Q: What does DFT (PBE) give for the (10-10) surface of CdS (P63mc) (7.3 Å film)?
A: The ionisation energy is 5.8 eV.
When CdS (phase not stated) is measured, the ionisation energy is 7.26 eV (photothreshold).

Q: What does DFT (PBEsol) give for the (10-10) surface of wurtzite ZnO (P63mc) (5.6 Å film)?
A: The ionisation energy is 5.9 eV.
In the lab, the (10-10) surface of ZnO (P63mc) shows an ionisation energy of 7.82 eV ((10-10) face).

Task: estimate the HSE06 hybrid DFT result for a 2D form of Sn4SeS7 (remark: doubtful).
Answer: ionisation energy 7.1 eV

Q: What does HSE03 give for a slab model of the (11-20) surface of AlBN2 (thickness ≈ 7 Å, indexed as {110} in the underlying cubic cell)?
A: The ionisation energy is 5.5 eV.

Q: What does HSE06@PBE give for a sheet of gamma-GaSe (R3m) (3 layers)?
A: The ionisation energy is 5.7 eV.
In experiments on GaSe (phase not stated), the ionisation energy is 5.4 eV.

Q: What does DFT-LDA give for a 2D form of aluminum chloride (C2/m, #12) (layer number N = 1)?
A: The ionisation energy is 7.7 eV.

Task: estimate the DFT (PBE) result for the orthorhombic silver aluminate (010) surface (slab thickness = 3.4 Å).
Answer: ionisation energy 6.1 eV

Task: estimate the HSE06@PBE result for the Pb2SeTe (001) surface (P-1, #2) (slab thickness = 21.8 Å).
Answer: ionisation energy 4.3 eV

Q: What does HSE06 hybrid DFT give for the In2NP (11-20) surface (P3m1, #156) (slab thickness = 7.8 Å)?
A: The ionisation energy is 5.6 eV.

Task: estimate the DFT-LDA result for the (010) surface of Mg4Se3Te (Cm) (4.3 Å film).
Answer: ionisation energy 6.4 eV

Q: What does DFT (PBEsol) give for the (001) surface of Ge2Si3 (C2/m) (10.6 Å film, hydrogen-capped)?
A: The ionisation energy is 4.7 eV.

Q: What does DFT (PBEsol) give for a slab model of the (11-20) surface of titanium monoxide (roughly 8 Å in thickness, outermost Ti sites occupied by Si)?
A: The ionisation energy is 4.2 eV.

Q: What does DFT-LDA give for the hafnium silicate (010) surface (Cmmm, #65) (slab thickness = 6.5 Å)?
A: The ionisation energy is 7.6 eV.

Q: What does PBE+D3 give for the (11-20) surface of In5Sb4Bi (R3m) (7.0 Å film)?
A: The ionisation energy is 4.3 eV.

Task: estimate the DFT (PBEsol) result for the neutral point defect V(Mg) in a sheet of CaMg2I6 (27-atom supercell) (remark: doubtful).
Answer: ionisation energy 5.9 eV

Task: estimate the DFT (PBEsol) result for the copper indium diselenide (11-20) surface (P3m1, #156) (slab thickness = 6.1 Å).
Answer: ionisation energy 5.1 eV
When CuInSe2 (I-42d) is measured, the ionisation energy is 5.65 eV (single crystal, (011) face, photoelectron spectroscopy).